Calculated properties

Task: estimate the PET-OMat-S (machine-learned potential) result for neutral antisite sulfur on the selenium sublattice (S_Se) in ZrTiS₂Se₂ (P3̄m1, #164) (24-atom supercell, referenced to the pure elements) (remark: doubtful: it includes the strain energy of another functional's geometry).
Answer: formation energy -0.29 eV

Task: estimate the DFT (PBE) result for CaZnCu₄O₆ (Pmm2, #25).
Answer: volume 11.6 Å³ per atom

Q: What does DFT (PBE) give for the (010) surface of Ta6CN5 (Amm2) (9.1 Å film)?
A: The mean distance to the nearest neighbour is 2.038 Å, the distance between the film's outermost nuclei is 8.421 Å and the shortest distance between two atoms is 1.949 Å.

Q: What does DFT (PBEsol) give for the (11-20) surface of GaAl4P5 (R3m) (5.8 Å film)?
A: The electron affinity is 5.23 eV.

Task: estimate the LDA+U result for oxygen-site nitrogen (N_O) (site 1 of 3) in cadmium pyrovanadate (C2/m, #12) (1 in every 21 substituted).
Answer: net spin moment of the cell 1 μB and largest spin moment on one atom 0.551 μB

Q: What does DFT (PBE) give for Fe₂CoAl(110) (P4/mmm, #123) (5.7 Å thick film) (remark: doubtful: it includes the strain energy of another functional's geometry)?
A: The surface energy is 2.16 J/m².

Q: What does DFT (PBEsol) give for InGaAsSb (P3m1)?
A: The density of states within about 0.2 eV of the Fermi level is 0.093 states/eV per atom.

Q: What does revTPSS give for the (10-10) surface of wurtzite AlN (P63mc) (10.8 Å film) (remark: doubtful: it includes the strain energy of another functional's geometry)?
A: The surface energy is 2.26 J/m².

Q: What does vdW-DF-cx give for the (11-20) surface of AgCrS2 (R3m) (5.2 Å film) (remark: doubtful: it includes the strain energy of another functional's geometry)?
A: The surface energy is 0.99 J/m².

Q: What does non-SCC DFTB (tight binding) give for CSi₂ (P3m1, #156) (remark: doubtful: it relaxed to a cell whose proportions differ from the given one's by over 8%)?
A: The volume is 15.2 Å³ per atom.

Task: estimate the optB88-vdW result for iridium ditelluride(110) (C2/m, #12) (9.3 Å thick film).
Answer: work function 5.10 eV
As measured, IrTe2 (P-3m1) has a work function of 5.3 eV (single crystal, (001) face, 298 K, photoemission secondary-electron edge).

Task: estimate the DFT (PBEsol) result for CdHgTe₂(110) (Pmc2₁, #26) (8.0 Å thick film).
Answer: electron affinity 4.11 eV

Q: What does DFT (PBE) give for calcium diantimonide(100) (Cmcm, #63) (11.4 Å thick film)?
A: The work function is 3.73 eV.

Q: What does DFT (PBEsol) give for Ta4NbN5 (Amm2)?
A: The density of states within about 0.4 eV of the Fermi level is 0.072 states/eV per atom.

Q: What does rSCAN give for SnGe (Pmma, #51)?
A: The density of states within about 0.4 eV of the Fermi level is 0.084 states/eV per atom.

Q: What does GFN1-xTB (tight binding) give for neutral oxygen at an interstitial site (Oᵢ) in B₃NP₂ (Imm2, #44) (cell size N_atoms = 30) (remark: doubtful)?
A: The calculated widest gap near the Fermi level is 0.879 eV.